With r2SCAN, we obtain for an iron-for-platinum substitution (FePt) in PtAuAgZn intermetallic in P4mm, no. 99 (1 in 8) an a of 2.854 Å, a lattice parameter c of 7.753 Å, an average distance from the dopant site to its 12 nearest neighbors of 2.760 Å and a relative variation of the volume per atom of -0.126 %.

Calculations on Al2B4N5As in R3, no. 146 with r2SCAN yield an a of 4.988 Å and a lattice parameter c of 15.16 Å.

Calculations on a molybdenum-for-manganese substitution (MoMn) in MnFe2Cd intermetallic in P4/mmm, no. 123 (1 in 8) with r2SCAN yield an a of 3.857 Å, a lattice parameter c of 3.975 Å, an average distance from the dopant site to its 12 nearest neighbors of 2.759 Å and a relative variation of the volume per atom of 0.654 %.

Measurements on SrAgP (P63/mmc) find a = 4.409, c = 8.23 Å (diffraction). Calculations on SrAgP (strontium silver phosphide) in P63/mmc, no. 194 with r2SCAN yield an a of 4.407 Å and a lattice parameter c of 8.317 Å.

Calculations on a gold-for-palladium substitution (AuPd) in YPt5Pd2 intermetallic in Pbam, no. 55 (1 in 8) with r2SCAN yield an a of 5.655 Å, a unit-cell parameter b of 11.51 Å, a lattice parameter c of 4.006 Å, an average distance from the dopant site to its 12 nearest neighbors of 2.868 Å and a relative variation of the volume per atom of 0.529 %.

Calculations on Hf3Rh4In intermetallic in R-3m, no. 166 with r2SCAN yield an a of 4.576 Å and a lattice parameter c of 22.65 Å.

Calculations on InGa3Te3S in P3m1, no. 156 with r2SCAN+D3(BJ) yield an a of 4.027 Å and a lattice parameter c of 16.78 Å.

With HSE06+D3, we obtain for HfZr2S6 (hafnium zirconium sulfide) in R-3, no. 148 an a of 6.315 Å, a lattice parameter c of 18.05 Å, a crystallographic density Dx of 4.423 g/cm^3, a mean distance to the closest neighbouring atom of 2.538 Å and an average layer-to-layer distance of 6.015 Å.

With r2SCAN, we obtain for Ti substituting for V (8-fold site) in V5BGe3 in P63/mcm (1 in 20) an a of 7.313 Å, a lattice parameter c of 4.925 Å, an average distance from the dopant site to its 8 nearest neighbors of 2.556 Å and a relative variation of the volume per atom of 0.709 %.

Calculations on Ti2InAl intermetallic in P4/mmm, no. 123 with r2SCAN yield an a of 2.896 Å, a lattice parameter c of 8.346 Å, a crystallographic density Dx of 5.633 g/cm^3, a mean distance to the closest neighbouring atom of 2.828 Å and a minimum atomic pair distance r_min of 2.805 Å.

Calculations on Pd4Au5 intermetallic in I4/mmm, no. 139 with r2SCAN yield an a of 8.585 Å, a lattice parameter c of 3.985 Å, a crystallographic density Dx of 15.95 g/cm^3, a mean distance to the closest neighbouring atom of 2.825 Å and a minimum atomic pair distance r_min of 2.824 Å.

With HSE06, we obtain for Sr2OsH6 (strontium osmium hydride) in Fm-3m, no. 225 an a of 7.608 Å, a crystallographic density Dx of 5.604 g/cm^3, a mean distance to the closest neighbouring atom of 1.940 Å and a minimum atomic pair distance r_min of 1.724 Å.

Calculations on As substituting for Ge (site 3 of 4) in Ge4C in R-3m (1 in 24) with PBEsol yield an a of 3.720 Å, a lattice parameter c of 45.86 Å, an average distance from the dopant site to its 4 nearest neighbors of 2.485 Å and a relative variation of the volume per atom of 0.436 %.

With PBEsol, we obtain for a lutetium-for-erbium substitution (LuEr) in ErAuCu4 intermetallic in F-43m, no. 216 (1 in 4) an a of 6.992 Å, an average distance from the dopant site to its 16 nearest neighbors of 2.919 Å and a relative variation of the volume per atom of -0.485 %.

With r2SCAN, we obtain for Ba4Sr2Ca3 intermetallic in C2/m, no. 12 an a of 20.13 Å, a unit-cell parameter b of 4.943 Å, a lattice parameter c of 10.56 Å, a crystallographic density Dx of 2.808 g/cm^3, a mean distance to the closest neighbouring atom of 4.076 Å and a β (conventional cell) of 108.1 degrees.

With r2SCAN, we obtain for a zinc-for-germanium substitution (ZnGe) in Sc4Ir7Ge6 (scandium iridium germanide) in Im-3m, no. 229 (1 in 12) an a of 8.144 Å, an average distance from the dopant site to its 5 nearest neighbors of 2.609 Å and a relative variation of the volume per atom of -0.110 %.

Calculations on a palladium-for-copper substitution (PdCu) in MgTiCu4In2 intermetallic in P4/mmm, no. 123 (1 in 16) with r2SCAN yield an a of 4.448 Å, a lattice parameter c of 6.210 Å, an average distance from the dopant site to its 14 nearest neighbors of 2.901 Å and a relative variation of the volume per atom of 0.633 %.

Calculations on S substituting for N (site 1 of 3) in In2NP in P3m1 (1 in 9) with r2SCAN yield an a of 3.900 Å, a lattice parameter c of 19.07 Å, an average distance from the dopant site to its 4 nearest neighbors of 2.646 Å and a relative variation of the volume per atom of 2.912 %.

With r2SCAN, we obtain for WCo intermetallic in R-3m, no. 166 an a of 2.689 Å, a lattice parameter c of 13.16 Å, a crystallographic density Dx of 14.67 g/cm^3, a mean distance to the closest neighbouring atom of 2.688 Å and a minimum atomic pair distance r_min of 2.688 Å.

With HSE06, we obtain for a molybdenum-for-strontium substitution (MoSr) in SrAl4O7 (strontium dialuminate) in C2/c, no. 15 (1 in 4) an a of 13.02 Å, a unit-cell parameter b of 9.001 Å, a lattice parameter c of 5.528 Å and a relative variation of the volume per atom of -1.460 %.

With r2SCAN, we obtain for an aluminum-for-zinc substitution (AlZn) in MnZnSnSe4 (manganese zinc tin selenide) in Imma, no. 74 (1 in 4) an a of 7.705 Å, a unit-cell parameter b of 7.825 Å, a lattice parameter c of 11.09 Å, an average distance from the dopant site to its 4 nearest neighbors of 2.427 Å and a relative variation of the volume per atom of 0.552 %.

Calculations on a thallium-for-lead substitution (TlPb) (site 1 of 4) in Pb4Sn2S3Se3 in Cm, no. 8 (25% Tl) with r2SCAN yield an a of 22.36 Å, a unit-cell parameter b of 4.204 Å, a lattice parameter c of 7.472 Å, an average distance from the dopant site to its 6 nearest neighbors of 3.172 Å and a relative variation of the volume per atom of -1.217 %.

Calculations on Mo3Cr4 intermetallic in I4/mmm, no. 139 with r2SCAN yield an a of 2.983 Å, a lattice parameter c of 20.90 Å, a crystallographic density Dx of 8.858 g/cm^3, a mean distance to the closest neighbouring atom of 2.553 Å and a minimum atomic pair distance r_min of 2.527 Å.

With r2SCAN, we obtain for Lu substituting for Ti (3-fold site) in TiO in P-62m (1 in 18) an a of 5.006 Å, a lattice parameter c of 2.879 Å, an average distance from the dopant site to its 3 nearest neighbors of 2.095 Å and a relative variation of the volume per atom of 1.528 %.

With r2SCAN, we obtain for VMoPd intermetallic in P4/nmm, no. 129 an a of 3.115 Å, a lattice parameter c of 9.035 Å, a crystallographic density Dx of 9.598 g/cm^3, a mean distance to the closest neighbouring atom of 2.616 Å and an average distance d_avg from V to the 14 nearest atoms of 2.834 Å.

Calculations on Y5Pd4In intermetallic in P4/mmm, no. 123 with r2SCAN yield an a of 3.529 Å, a lattice parameter c of 18.00 Å, a crystallographic density Dx of 7.298 g/cm^3, a mean distance to the closest neighbouring atom of 3.050 Å and a minimum atomic pair distance r_min of 3.016 Å.

Calculations on a gallium-for-cadmium substitution (GaCd) (site 1 of 4) in Cd6S5Se in R3, no. 146 (1 in 12) with r2SCAN yield an a of 7.252 Å, a lattice parameter c of 20.40 Å, an average distance from the dopant site to its 4 nearest neighbors of 2.380 Å and a relative variation of the volume per atom of -0.369 %.

Calculations on In2GaBAs4 in Pmm2 with r2SCAN yield an a of 3.965 Å, a unit-cell parameter b of 7.947 Å and a lattice parameter c of 5.814 Å.

With r2SCAN, we obtain for ZrSn3S5BrTe2 in Cm (far pair) an a of 13.21 Å, a unit-cell parameter b of 7.946 Å, a lattice parameter c of 13.43 Å and a d_min(Br–Br) of 7.608 Å.

With r2SCAN, we obtain for Pt6AgIn intermetallic in P4/mmm, no. 123 an a of 4.006 Å and a lattice parameter c of 7.929 Å.

Calculations on Zn substituting for Au in hcp Au in P63/mmc (1 in 36) with r2SCAN (remark: doubtful: the k-mesh, or the interpolation on it, may be too coarse) yield an a of 2.889 Å and a lattice parameter c of 4.853 Å.

Calculations on TiAl5 in C2/m with r2SCAN yield an a of 5.010 Å, a unit-cell parameter b of 8.491 Å, a lattice parameter c of 4.843 Å, a crystallographic density Dx of 3.159 g/cm^3, a mean distance to the closest neighbouring atom of 2.786 Å and a β (conventional cell) of 111.1 degrees.